| Crystal | Symmetry | Case | Method | Remark | Result | experiment |
|---|---|---|---|---|---|---|
| bismuth(III) telluride | R-3m, No. 166 | - | DFT-LDA | - | calculated minimum direct energy gap 0.147 eV | smallest direct gap = 0.18 eV |
| Zr6CN5 | C2/m | (100) surface, 9.7 Å film | DFT-LDA | - | surface energy per unit area 2.9 J m-2 | - |
| beta-SnF2 | P212121 | (001) surface, 12.3 Å film | HSEsol | - | calculated minimum direct energy gap 5.068 eV | - |
| magnesium metagermanate ilmenite | - | - | MACE-MPA-0 (machine-learned potential) | - | mean atomic volume 10 Å^3/atom | volume = 9.67 Å³/atom (diffraction) |
| ScAlN2 | P-4m2 | - | DFT-LDA | - | calculated band gap 2.0 eV | - |
| ScInN2 | - | (110) film, about 9 Å thick ({100} on the underlying cubic axes), with Y for the outermost Sc | DFT (PBEsol) | - | vacuum work function 3.4 eV | - |
| (010) ordered Al₀.₇₅In₀.₂₅N surface | Cm, No. 8 | d_slab = 6.4 Å | r2SCAN meta-GGA | - | avg. NN distance r_NN 1.856 Å; separation of the film's two opposite outermost atomic planes 5.095 Å; smallest interatomic separation 1.789 Å | - |
| TaNbTe4Se4 | P2 | - | PBE+SOC | doubtful: it includes the strain energy of another functional's geometry | ΔH_f -0.4 eV atom⁻¹ | - |
| α-cadmium sulphate | Pmn2₁, No. 31 | point defect Ga_Cd, 1 of 4 replaced | PET-OMat-S (machine-learned potential) | - | substitutional energy 1.2 eV | - |
| ScBS3 | R-3c | - | DFT (PBE) | - | ΔH_f -1.1 eV atom⁻¹ | - |
| VSe2 | P-3m1 | sheet, 1 layer | DFT (PBEsol) | - | DOS within ~0.2 eV of E_F 0.650 states/eV per atom; spin polarisation in the vicinity of the Fermi level -14.31 %; highest spin moment of any atom 0.392 Bohr magnetons | - |
| Se4 Sn1 V1 | C2/m, No. 12 | atomically thin sheet, 2 layers thick | PBE+D3(BJ) | doubtful | spin polarisation in the vicinity of the Fermi level 46.58 % | - |